DFT results

crystal, space group, case, experiment, functional, remark, result
Hf2ZrPd9, P4/mmm, "neutral Pd vacancy (site 4 of 4), 24-atom cell, from the pure elements", -, PET-MAD-S 1.6 (machine-learned potential), -, formation energy 2.3 eV
ZrNb2N3, P-6m2, -, -, hybrid DFT (HSE06), -, density of states within about 0.4 eV of the Fermi level 0.233 states/eV per atom
RuFeSi, Cmcm, "(100) surface, 7.6 Å film", -, rVV10+SOC, -, "density of states within about 0.2 eV of the Fermi level 0.998 states/eV per atom; largest spin moment on one atom 2.297 μB; largest orbital moment on one atom, in size 0.062 μB"
Ba3Au8Sn3, P-1, "As substituting for Sn (5-fold site), 1 in 6", -, DFT (r2SCAN), -, substitution energy 0.1 eV
Cs2TeO3, P3, "Ga_{Te} defect, 1 out of 6", -, PET-OMat-S (machine-learned potential), -, substitution energy 1.0 eV
ordered TaW0.25Mo0.75, Pmmm, "neutral V_{Mo} defect (site 1 of 2), 32-atom supercell, referenced to the pure elements", -, hybrid DFT (HSE06), doubtful: it includes the strain energy of another functional's geometry, formation energy 3.7 eV
SrIrRh2Ga4, R-3m, "Na_{Sr} defect, 1 out of 4", -, DFT (PBEsol), -, substitution energy 1.5 eV
Mg2Zn5S6Se, R3m, "In_{Zn} defect (site 5 of 5), 1 out of 15", -, DFT (PBEsol), "doubtful: the moment doesn't fit the electron count, so bands are partly filled on this k-mesh", net spin moment of the cell 0.875 μB; largest spin moment on one atom 0.206 μB
ScIrAl2, Cmcm, -, -, hybrid DFT (HSE06), -, density of states within about 0.2 eV of the Fermi level 0.441 states/eV per atom
ordered Ta0.5Nb0.5Ge2(110) slab, C2/m, 9.4 Å slab, -, TM, -, work function 4.8 eV
Zr4C2TeSe(11-20) slab, P-6m2, 5.2 Å slab, -, DFT (r2SCAN), -, mean distance to the nearest neighbour 2.392 Å; distance between the film's outermost nuclei 4.709 Å; shortest distance between two atoms 2.187 Å
V2W, P-3m1, -, -, DFT (PBEsol), -, lowest optical phonon at the zone centre (negative if imaginary) 195.6 cm⁻¹
Ga3N2P, Cmc21, -, -, hybrid DFT (HSE06), -, calculated band gap 2.9 eV
Cd4Zn4Se7Te, P3m1, "neutral V_{Se} defect (site 6 of 7), 48-atom host supercell", -, DFT (PBEsol), -, calculated gap between filled and empty levels 0.056 eV
WPt14Pd, P4/mmm, "neutral Pd-on-Pt antisite (site 3 of 5), 32-atom cell", -, DFT (r2SCAN), -, density of states within about 0.4 eV of the Fermi level 1.162 states/eV per atom
CsH6AsC2Se2, C2/c, "Bi_{As} defect, 1 out of 4", -, hybrid DFT (HSE06), -, lattice constant a 10.20 Å; lattice constant b 10.36 Å; lattice constant c 9.980 Å; mean distance from the doped site to its 2 nearest neighbours 2.224 Å; change in volume per atom 2.323 %
Pd4Cu3Ga2(10-10) slab, P-3m1, 14.5 Å slab, -, DFT (r2SCAN), -, density of states within about 0.2 eV of the Fermi level 0.280 states/eV per atom
RbZn2BO3Cl2, R32, "Cd_{Zn} defect, Cd doping level: 25%", undoped RbZn2BO3Cl2 (R32): optical gap 6.26 eV (UV absorption), DFT (r2SCAN), -, calculated widest gap near the Fermi level 3.620 eV; calculated gap between filled and empty levels 3.620 eV
RuPt5Ag4Cu4, P1, -, -, SevenNet-l3i5 (machine-learned potential), -, formation energy 0.0 eV/atom
Zr2Pd3Te10, P-1, "neutral V_{Zr} defect, 30-atom host supercell", -, hybrid DFT (HSE06), -, density of states within about 0.4 eV of the Fermi level 0.339 states/eV per atom
Y3Sc2InN6, P2/m, "neutral In_{Sc} defect, 24-atom supercell, referenced to the pure elements", -, BEEF-vdW, -, formation energy 4.2 eV
orthorhombic LuFeO3(100) slab, -, 11.0 Å slab, -, hybrid DFT (HSE06), -, surface energy 1.2 J/m2
RuB2, Pmmn, "Ge_{Ru} defect, 1 out of 8", -, MS1, -, density of states within about 0.4 eV of the Fermi level 0.259 states/eV per atom
Mg4Pd3Au(11-20) slab, R-3m, 11.2 Å slab, -, DFT (r2SCAN), -, density of states within about 0.2 eV of the Fermi level 0.344 states/eV per atom